Simulation summary

According to MS1, GeSe₃Sn₂ [C2/m] (C2/m ordering) (remark: doubtful: it includes the strain energy of another functional's geometry) has a ΔE relative to the Immm configuration of -2.662 meV/atom.
According to LDA, B2 InPd has a volume per atom of 16.9 Å³ per atom.
At the r2SCAN level, S₃Sc₄ [Cmmm] shows a volume per atom of 19.2 Å³ per atom.
At the r2SCAN level, CaScSb2 [I4/mmm] (+3.6% biaxial strain in the (001) plane, other dimensions held) shows a nearest-neighbor distance averaged over all atoms of 3.100 Å, a shortest Sc–X distance (X in the first shell) of 2.909 Å and a longest Sc–neighbour distance in the first coordination sphere of 3.309 Å.
According to r2SCAN, AgAlGeS4 [I-4] has a bulk modulus B of 41 GPa.
According to r2SCAN, Sc3CoIn [P63/mmc] has an a of 6.898 Å, a lattice constant c of 5.094 Å, a mass density of 4.883 g/cm³, a nearest-neighbor distance averaged over all atoms of 2.610 Å, a shortest Co–X distance (X in the first shell) of 2.473 Å and a longest Co–neighbour distance in the first coordination sphere of 2.547 Å.
According to r2SCAN, Al₅BIn₂N₈ [Cm] has an avg. NN distance at the B site (4 neighbors) of 1.730 Å.
According to rev-vdW-DF2, P2S3 [P21/c] has a formation energy from the elements of -0.25 eV/atom. Measurements on P2S3 (phase not stated) find a formation enthalpy of -19.2 kcal/mol, or -0.167 eV/atom (relative to white phosphorus).
At the HSE06@PBE level, KH2PO3S [Cm] (+3% biaxial strain in the (001) plane, other dimensions held) shows a computed minimum direct energy gap of 5.804 eV.
According to PBEsol+DMFT, CrH₆LiRb₂ [P3̄m1] has a maximum long-time d-shell magnetic moment in the paramagnetic phase of 3.285 μB and a largest instantaneous d-shell magnetic moment of 3.462 μB.
At the B3PW91 level, MgO₅V₂ [Cmcm] (+3.38% shear deformation between [001] and [100]) shows a computed E_gap of 3.50 eV.
According to PBEsol, CsGdS2 [R-3m] has a volume per atom of 28.6 Å³ per atom. Measurements on it find a volume of 29.41 Å³/atom (293 K, diffraction).
According to WC, GeLaMn₂Si [I4mm] (+1.5% (001) biaxial strain, out-of-plane dimension fixed) has a computed E_gap of 0.00 eV.
According to r2SCAN, AlBaO₆Ti₂ [Cm] (uniaxial strain ε = +1% along [001]) has an a of 9.165 Å, a cell parameter along the b axis of 5.600 Å, a lattice constant c of 5.364 Å, a mass density of 5.277 g/cm³, a nearest-neighbor distance averaged over all atoms of 1.983 Å and a shortest Ba–X distance (X in the first shell) of 2.449 Å.
At the PBEsol level, C15 Co₂Nb shows a density of states within about 0.2 eV of the Fermi energy of 1.577 states/eV per atom.
According to HSE06, post-perovskite GeMgO₃ has a computed minimum direct energy gap of 4.735 eV. In experiments on GeMgO3 (Pbca), the optical gap is 5.68 eV (polycrystal, 295 K, diffuse reflectance).
At the r2SCAN level, Cd2Hg2STe3 [P3m1] shows an a of 4.532 Å, a lattice constant c of 14.81 Å, a mass density of 6.560 g/cm³, a nearest-neighbor distance averaged over all atoms of 2.732 Å, a shortest Hg–X distance (X in the first shell) of 2.696 Å and a longest Hg–neighbour distance in the first coordination sphere of 2.851 Å.
At the r2SCAN level, Ni₄ScZn [F4̄3m] (-0.75% (001) biaxial strain) shows a mass density of 7.726 g/cm³, a nearest-neighbor distance averaged over all atoms of 2.469 Å, a shortest Zn–X distance (X in the first shell) of 2.752 Å, a longest Zn–neighbour distance in the first coordination sphere of 2.888 Å and an out-of-plane strain normal to (001) of 0.755 %.
According to r2SCAN, AuIn₅La [P4/mmm] has a mass density of 8.423 g/cm³, a nearest-neighbor distance averaged over all atoms of 3.003 Å, an a of 4.848 Å, a lattice constant c of 7.631 Å and an avg. NN distance at the Au site (8 neighbors) of 2.877 Å.
According to WC, CuAu-type MnRh (at the lattice parameters of PtMn) has a net magnetic moment μ of 0.00 Bohr magnetons per atom.
At the BEEF-vdW level, AuMoPt [Cmmm] (at the lattice parameters of MoPdPt) shows a density of states within about 0.2 eV of the Fermi energy of 0.704 states/eV per atom.
According to PBEsol+D3(BJ), a 2D sheet of S₂Sn (+3% in-plane biaxial strain) has an ionization potential (IP) of 6.92 eV.
At the r2SCAN+D3(BJ) level, Sb₃Se₈V [R3̄m] shows a density of states within about 0.4 eV of the Fermi energy of 0.308 states/eV per atom, a near-EF spin polarization of 11.67 % and a max. atomic spin moment ms of 1.825 μB.
According to PBEsol, Co₃MnSc₂ [Cmmm] has a volume per atom of 13.3 Å³ per atom.